We ran HSE06+D3 on C18H12 (space group C2/c) and found that its theoretical bandgap energy is 3.22 eV. As measured, it has an optical gap of 3.3 eV (20 K, transmission EELS).

When Na<sub>4</sub>ZnP<sub>2</sub> (space group R-3m, rhombohedral) is calculated with r2SCAN, the CBM effective mass is 0.24 mₑ.

When Zr<sub>2</sub>InSe<sub>4</sub> (space group P2/m, monoclinic) is calculated with r2SCAN, the average volume per atom is 28.6 Å^3/atom.

When BaSr4Mg4 (space group I4/mmm) is calculated with WC (remark: doubtful), the electronic DOS in a window of about ±0.2 eV centered on the Fermi energy is 1.026 states/eV per atom.

When Ba2PbAl (space group R3m) is calculated with PET-OMat-S (machine-learned potential), the lowest zone-center optical phonon frequency (negative if imaginary) is 56.96 cm^-1.

When TlMnF3 (space group Pm-3m) (-1% uniaxial strain along [001]) is calculated with LDA+U (remark: doubtful), the CBM effective mass is 0.45 mₑ.

When PtV<sub>2</sub>SnS<sub>8</sub> (space group P2/m, monoclinic) is calculated with r2SCAN+D3(BJ), the bulk modulus B is 44 GPa.

When NiAs-type NbS (space group P6<sub>3</sub>/mmc, hexagonal) (-2.25% strain along [11-20], no Poisson relaxation) is calculated with r2SCAN+SOC, the theoretical bandgap energy is 0.00 eV.

When Li<sub>2</sub>MoF<sub>6</sub> (space group P312, trigonal) is calculated with MACE-MPA-0 (machine-learned potential), the elastic stiffness constant C<sub>44</sub> is 9.42 GPa, the ν<sub>H</sub> is 0.309, the longitudinal sound velocity v<sub>l</sub> (polycrystalline) is 3.794 km s⁻¹, the v<sub>t</sub> (polycrystal) is 1.993 km s⁻¹ and the Θ<sub>D</sub> (elastic) is 287.3 K.

When BaLa2MnS5 (space group I4/mcm) (spins alternating (101) planes) is calculated with SOGGA, the maximum site-projected spin moment is 3.950 Bohr magnetons. Experimentally, BaLa2MnS5 (I4/mcm) has an ordered moment of 4.21 μB (for Mn, 7 K, powder neutron diffraction).

We ran PBEsol on WNb<sub>4</sub> (space group C2/m, monoclinic) and found that its average volume per atom is 17.0 Å^3/atom.

We ran r2SCAN on Zr<sub>3</sub>O (space group P6<sub>3</sub>22, hexagonal) and found that its elastic stiffness constant C<sub>33</sub> is 245.4 GPa, its elastic stiffness constant C<sub>44</sub> is 79.02 GPa, its ν<sub>H</sub> is 0.309, its longitudinal sound velocity v<sub>l</sub> (polycrystalline) is 5.772 km s⁻¹, its v<sub>t</sub> (polycrystal) is 3.036 km s⁻¹ and its Θ<sub>D</sub> (elastic) is 386.0 K.